Simulation summary

InBr₃, two-dimensional crystal / BLYP (remark: without LO-TO splitting) / highest-frequency Γ mode without LO–TO splitting: 202 cm^-1
rhombohedral Ga₄TeSe₂S (R3m), (0001)-plane biaxial strain: +3% / PBE+D3(BJ) / strain-induced change in total energy: 12.88 meV atom⁻¹ / mean biaxial stress (tension positive): 2.747 GPa
orthorhombic Sc₂InN₃ (Immm), (001)-plane biaxial strain: -1.2% / DFT (PBEsol) / length of lattice vector a: 3.181 Å / cell parameter along the b axis: 4.485 Å / length of lattice vector c: 9.649 Å / crystal density: 5.953 g/cm³ / mean distance to the closest neighbouring atom: 2.211 Å / d_min(N–first shell): 2.196 Å
monoclinic ScAlN₂ (C2/m) / PW91 (remark: doubtful: it includes the strain energy of another functional's geometry) / formation energy per atom: -1.56 eV per atom
tetragonal LaAlGe (I4₁md) / r2SCAN meta-GGA / length of lattice vector a: 4.373 Å / length of lattice vector c: 14.75 Å / crystal density: 5.616 g/cm³ / mean distance to the closest neighbouring atom: 2.738 Å; vs experiment: a = 4.339, c = 14.821 Å (tetragonal, ordered alpha-ThSi2 derivative, single crystal, 300 K, powder XRD)
InSc2AlN4 (P2/m) / r²SCAN0 / calculated Eg (direct): 3.753 eV
LiAg2Sn (Pm-3m) / PBE+D3 (remark: doubtful: it includes the strain energy of another functional's geometry) / total-energy difference E − E(ordered Fm-3m): 46.05 meV atom⁻¹
monoclinic W₂Mo₂S₃Te₅ (Pm) / r²SCAN+D3(BJ) / calculated Eg (direct): 0.939 eV
tetragonal CsAgMgSe₂ (P-4m2) / PET-OMat-S+D3(BJ) (machine-learned potential) / atomic volume: 30.6 Å^3/atom
InAl2N3 (Cmc21), +2% biaxial strain in the (001) plane, other dimensions held / DFT (PBE) / hole conductivity effective mass (directional harmonic mean): 0.547 m_e / strain-induced change in total energy: 11.95 meV atom⁻¹ / mean biaxial stress (tension positive): 7.715 GPa
cubic TaP (Fm-3m) / r2SCAN meta-GGA / crystal density: 10.96 g/cm³ / mean distance to the closest neighbouring atom: 2.523 Å / length of lattice vector a: 5.046 Å / shortest Ta nearest-neighbor distance: 2.523 Å; vs experiment: TaP (tetragonal, I41md): density = 11.15 g/cm³
orthorhombic SnSiO₄ (Cmmm), (001)-plane biaxial strain: -1% / DFT (PBE) / minimum optical phonon frequency ω_min at the Γ point (imaginary modes negative): 136.7 cm^-1 / average high-frequency dielectric constant: 4.156